PbO2 in I41/amd (+3% biaxial strain in the (100) plane) was studied in r2SCAN (remark: without LO-TO splitting), where its highest zone-center phonon equals 649 cm-1. Measurements on unstrained PbO2 (P42/mnm) find a highest zone-centre phonon of 653 cm⁻¹ (Raman).
Within PET-MAD-S 1.6 (machine-learned potential), ZnLaPtAu in R3m is found to have an elastic constant C44 of 31.72 GPa, a Poisson's ratio (Hill average) of 0.338, a longitudinal speed of sound in a polycrystal of 3.403 km/s, a transverse speed of sound in a polycrystal of 1.684 km/s and an elastic Debye temperature of 202.9 K.
Within LDA, Cd₅OSe₄ in I4̄m2 is found to have a bulk modulus of 69 GPa.
ceria (CeO2) in Fm-3m (+0.75% uniaxial strain along [001]) was studied in r2SCAN, where its lowest optical phonon at the zone centre (negative if imaginary) equals 267.2 cm⁻¹, its mean lattice thermal conductivity at 300 K equals 13.68 W/(m K), its lattice thermal conductivity across the c axis at 300 K equals 13.65 W/(m K), its lattice thermal conductivity along the c axis at 300 K equals 13.74 W/(m K) and its mean lattice thermal conductivity at 300 K with a single isotope of each element equals 13.70 W/(m K). Experimentally, unstrained CeO2 (Fm-3m) has a thermal conductivity of 11.5 W/(m K) (ceramic, 310.9 K, bulk density 6.20 g/cm3), a thermal conductivity of 12 W/(m K) (300 K, technical insulator ceramic, not fully dense) and a thermal conductivity of 11.7 W/(m K) (320 K, sample density 6.20 g/cm3).
PtS (platinum(II) sulfide) in P4₂/m (biaxially strained by +1.5% in the (001) plane, cell otherwise fixed) was studied in GFN1-xTB (tight binding) (remark: without LO-TO splitting), where its highest zone-center phonon equals 349 cm-1.
LaRhF6 in R-3 (on the lattice of YRhF6) was studied in PBEsol, where its lowest optical phonon at the zone centre (negative if imaginary) equals 110.9 cm⁻¹, its mean electronic relative permittivity equals 2.839, its long-wavelength refractive index (mean over directions) equals 1.685 and its birefringence (extraordinary less ordinary index) equals 0.012.
In₂Ga₂S₃Se in P3m1 was studied in PBEsol+D3(BJ), where its hole mass (harmonic mean over directions) equals 0.346 m_e, its shear modulus (Hill average) equals 21.29 GPa, its Young's modulus (Hill average) equals 53.97 GPa, its elastic constant C11 equals 92.28 GPa and its elastic constant C12 equals 29.56 GPa.
Within EAM (force field), Ta2PtTi3 in R-3m (remark: without LO-TO splitting) is found to have a highest zone-center phonon of 434 cm-1.
Within vdW-DF, CdIn4P4Se in R3m is found to have a formation energy of -0.32 eV/atom.
Cu₂AlBS₄ in I4̄ (under biaxial strain of -0.8% in the (001) plane) was studied in HSE06 (remark: without LO-TO splitting), where its highest zone-center phonon equals 642 cm-1.
Sn₅Si₇ in Cm (at 1.5 GPa) was studied in PBEsol, where its lowest optical phonon at the zone centre (negative if imaginary) equals -30.01 cm⁻¹.
Within WC, Sr₄SSe₃ in Cmmm is found to have a calculated band gap of 2.15 eV.